First-principles data

Compound & Symmetry & System & measured & Method & Remark & Result \\
\hline
GeSiO$_4$ & F$\bar{4}$3m, cubic & - & - & PBEsol & - & mass per unit volume 2.421 g/cm³; average nearest-neighbour interatomic distance 1.625 Å; lattice constant a 7.674 Å; average nearest-neighbor distance at the 4-coordinate Ge site 1.716 Å \\
MgSnO$_3$ & I4/mcm, tetragonal & - & - & PBE & - & mass per unit volume 5.181 g/cm³; average nearest-neighbour interatomic distance 2.096 Å; lattice constant a 5.565 Å; lattice parameter c 7.909 Å; average nearest-neighbor distance at the 6-coordinate Sn site 2.053 Å \\
CoCuAl2 & P4/mmm & - & - & PBE & - & mass per unit volume 5.860 g/cm³; average nearest-neighbour interatomic distance 2.505 Å; lattice constant a 2.893 Å; lattice parameter c 5.974 Å; average nearest-neighbor distance at the 8-coordinate Cu site 2.592 Å \\
BaSnZr2O6 & I-42m & - & - & PBE & - & mass per unit volume 6.066 g/cm³; average nearest-neighbour interatomic distance 2.235 Å; lattice constant a 5.884 Å; lattice parameter c 8.453 Å; average nearest-neighbor distance at the 8-coordinate Sn site 2.786 Å \\
D022 VAl$_3$ & - & - & a = 3.78, c = 8.322 Å (tetragonal) & PBEsol & - & mass per unit volume 3.801 g/cm³; average nearest-neighbour interatomic distance 2.643 Å; lattice constant a 3.738 Å; lattice parameter c 8.247 Å; average nearest-neighbor distance at the 12-coordinate Al site 2.736 Å \\
Ge$_2$Sn$_2$S$_3$Te & Pmmm, orthorhombic & - & - & PBE & - & mass per unit volume 5.164 g/cm³; average nearest-neighbour interatomic distance 2.840 Å; lattice constant a 4.068 Å; unit-cell edge length b 5.896 Å; lattice parameter c 8.130 Å; average nearest-neighbor distance at the 6-coordinate Ge site 2.903 Å \\
IrIn$_6$Si$_2$O$_8$ & Fm$\bar{3}$m, cubic & - & - & PBE & - & mass per unit volume 6.800 g/cm³; average nearest-neighbour interatomic distance 1.988 Å; lattice constant a 10.13 Å; average nearest-neighbor distance at the 4-coordinate Si site 1.680 Å \\
rocksalt YP & - & - & density 4.388 g/cm³ (X-ray), a = 5.661 Å (NaCl type) & PBE & - & mass per unit volume 4.378 g/cm³; average nearest-neighbour interatomic distance 2.833 Å; lattice constant a 5.666 Å; average nearest-neighbor distance at the 6-coordinate P site 2.833 Å \\
FePtB2 & Imma & - & - & PBEsol & - & mass per unit volume 12.36 g/cm³; average nearest-neighbour interatomic distance 2.001 Å; lattice constant a 3.058 Å; unit-cell edge length b 3.205 Å; lattice parameter c 14.94 Å; average nearest-neighbor distance at the 7-coordinate Pt site 2.301 Å \\
SnGeO$_2$ & R$\bar{3}$m, rhombohedral & - & - & PBEsol & - & mass per unit volume 6.484 g/cm³; average nearest-neighbour interatomic distance 2.394 Å; lattice constant a 3.401 Å; lattice parameter c 17.13 Å; average nearest-neighbor distance at the 6-coordinate O site 2.430 Å \\
HfMoCAs & P3m1, trigonal & - & - & LDA & - & mass per unit volume 10.79 g/cm³; average nearest-neighbour interatomic distance 2.318 Å; lattice constant a 3.129 Å; lattice parameter c 6.556 Å; average nearest-neighbor distance at the 6-coordinate As site 2.625 Å \\
spinel ZnIn2O4 & Fd-3m & -1% uniaxial strain along [110] & - & PBEsol & - & mass per unit volume 6.714 g/cm³; average nearest-neighbour interatomic distance 2.064 Å; shortest O nearest-neighbour distance 2.016 Å; largest O–ligand distance in the first coordination shell 2.187 Å; average transverse strain 0.316 % \\
ReTi$_{2}$NbS$_{8}$ & P3m1 & - & - & PBE+D3(BJ) & - & mass per unit volume 4.829 g/cm³; average nearest-neighbour interatomic distance 2.422 Å; lattice constant a 3.279 Å; lattice parameter c 23.31 Å; average nearest-neighbor distance at the 6-coordinate Ti site 2.420 Å \\
B2 NiMn & - & - & a = 2.97 Å (β, cubic, powder, precipitate isolated from aged Fe-Ni-Mn martensite, X-ray diffraction) & PBEsol & - & mass per unit volume 7.942 g/cm³; average nearest-neighbour interatomic distance 2.490 Å; lattice constant a 2.875 Å; average nearest-neighbor distance at the 12-coordinate Mn site 2.618 Å \\
Sr$_2$TiZrO$_6$ & I4/m, tetragonal & - & - & PBEsol & - & mass per unit volume 5.340 g/cm³; average nearest-neighbour interatomic distance 2.099 Å; lattice constant a 5.619 Å; lattice parameter c 8.085 Å; average nearest-neighbor distance at the 6-coordinate Zr site 2.078 Å \\
ZrGe$_3$O$_8$ & P2/m, monoclinic & - & - & LDA & - & mass per unit volume 6.034 g/cm³; average nearest-neighbour interatomic distance 1.900 Å; lattice constant a 4.491 Å; unit-cell edge length b 2.961 Å; lattice parameter c 9.048 Å; angle β between the conventional lattice vectors a and c 90.30 degrees \\
AlTaS$_4$ & I4$_1$md, tetragonal & - & - & r2SCAN & - & mass per unit volume 4.692 g/cm³; average nearest-neighbour interatomic distance 2.363 Å; lattice constant a 8.199 Å; lattice parameter c 7.081 Å; average nearest-neighbor distance at the 3-coordinate S site 2.426 Å \\
In$_2$O$_3$ & Pbcn, orthorhombic & - & a = 7.929, b = 5.482, c = 5.59 Å (powder, on the paper's own axes); In2O3 (bcc, Ia-3): density 7.18 g/cm³ & PBEsol & - & mass per unit volume 7.447 g/cm³; average nearest-neighbour interatomic distance 2.146 Å; lattice constant a 7.977 Å; unit-cell edge length b 5.528 Å; lattice parameter c 5.615 Å; minimum pair distance r$_{min}$ around In sites 2.140 Å \\
CaBGeP & P4/nmm, tetragonal & - & - & PBEsol & - & mass per unit volume 3.615 g/cm³; average nearest-neighbour interatomic distance 2.229 Å; lattice constant a 3.984 Å; lattice parameter c 8.942 Å; avg. 1NN shell distance (P site) 1.889 Å \\
cubic ZrO$_2$ & Fm$\bar{3}$m, cubic & - & density 5.89 g/cm³ (cubic, single crystal), a = 5.09 Å (cubic fluorite, extrapolated to 0 K) & r2SCAN & - & mass per unit volume 6.209 g/cm³; average nearest-neighbour interatomic distance 2.204 Å; lattice constant a 5.089 Å; average nearest-neighbor distance at the 8-coordinate Zr site 2.204 Å \\
rutile NiF2 & P42/mnm & - & density 4.7 g/cm³ (tetragonal), a = 4.65, c = 3.08 Å (rutile) & PBE & not the ground state & mass per unit volume 4.642 g/cm³; average nearest-neighbour interatomic distance 2.026 Å; lattice constant a 4.707 Å; lattice parameter c 3.122 Å; average nearest-neighbor distance at the 6-coordinate Ni site 2.031 Å \\
GaSc$_3$N$_4$ & P$\bar{6}$m2, hexagonal & - & - & PBEsol & - & mass per unit volume 4.269 g/cm³; average nearest-neighbour interatomic distance 2.097 Å; lattice constant a 3.632 Å; lattice parameter c 8.874 Å; average nearest-neighbor distance at the 4-coordinate Sc site 2.121 Å \\
GeS$_2$ & P4$_2$/nmc, tetragonal & - & a = 3.469, c = 10.975 Å (powder, Rietveld refinement); GeS2 (orthorhombic, Fdd2): density 3.01 g/cm³ (298 K) & PBE+D3(BJ) & - & mass per unit volume 3.461 g/cm³; average nearest-neighbour interatomic distance 2.253 Å; lattice constant a 3.488 Å; lattice parameter c 10.79 Å; minimum pair distance r$_{min}$ around Ge sites 2.253 Å \\
YPtSb & F$\bar{4}$3m, cubic & under biaxial strain of -2% in the (001) plane & - & PBEsol & - & mass per unit volume 9.900 g/cm³; average nearest-neighbour interatomic distance 2.807 Å; shortest Sb nearest-neighbour distance 2.807 Å; largest Sb–ligand distance in the first coordination shell 2.807 Å; out-of-plane strain ε$_⊥$ for the (001) orientation 1.799 % \\